DFT results

[DFT (PBEsol)] ordered Mg0.5Cd0.5Se [P3m1], (11-20)-oriented surface, film 6.4 angstroms in thickness: mean nearest-neighbour distance = 2.548 Å, slab thickness between the outermost nuclei = 4.678 Å, minimum distance between any two atoms = 2.491 Å
[optB88-vdW] TiTaSi2 [P-6m2], neutral missing Si atom (VSi), pure-element reservoirs, 36-atom supercell (remark: doubtful: it includes the strain energy of another functional's geometry): formation energy E_f = 1.4 eV
[DFT-LDA] AuGaTe2 [P3m1]: mean atomic volume = 29 Å3/atom
[DFT (PBEsol)] NbSiAs [P4/nmm]: cell length a = 3.476 Å, length of lattice vector c = 7.877 Å [expt.: a = 3.491, c = 7.899 Å (diffraction)]
[PET-OMat-S (machine-learned potential)] WMoS3Se [P3m1], Fe substitutional on Mo (FeMo), substituted fraction x = 1/4 (remark: doubtful: it includes the strain energy of another functional's geometry): substitutional energy = 2.1 eV
[BLYP] Bi4Sb2Te3S6, 2D slab (remark: doubtful: it includes the strain energy of another functional's geometry): alloy formation energy referenced to the corresponding Bi4Sb2Te9 and Bi4Sb2S9 sheets = 35.05 meV/atom
[rVV10] WRu3 [P63/mmc] (remark: doubtful: it includes the strain energy of another functional's geometry): E_f = 0.0 eV/atom
[rev-vdW-DF2] W3Se4S2, 2D slab: E_f = -0.6 eV/atom
[DFT (PBEsol)] TiWPd2Si4 [P4/mmm]: average DOS within approximately ±0.4 eV of the Fermi level = 0.498 states/eV per atom
[r2SCAN meta-GGA] rock-salt caesium fluoride, (1 1 0)-oriented surface, film 17.1 angstroms in thickness: ionization potential (IP) = 5.5 eV
[r2SCAN meta-GGA] α-molybdic oxide, 2D slab, layer count 2: electron affinity (EA) = 6.9 eV [expt.: MoO3 (Pnma): electron affinity 6.4 eV]
[r2SCAN meta-GGA] Na6ZnSn2 [C2/m]: cell length a = 10.01 Å, lattice parameter b = 5.460 Å, length of lattice vector c = 9.318 Å, β angle of the conventional unit cell = 98.14 ° [expt.: a = 10.077, b = 5.473, c = 9.316 Å (single crystal, 293 K, single-crystal X-ray diffraction, on the paper's own axes)]
[DFT (PBEsol)] MgFe2O3 [I4/mmm]: net magnetization = 1.3 μ_B/atom
[DFT (PBEsol)] Nb2O5 [Pmmn], (100) surface, 9.5 Å film: electron affinity (EA) = 4.3 eV [expt.: Nb2O5 (phase not stated): electron affinity 4.25 eV]
[DFT (PBEsol)] TaCoMo [P3m1]: calculated bandgap = 0.0 eV
[DFT (PBEsol)] Hf2GeSiO8 [I-4m2]: mean atomic volume = 11 Å3/atom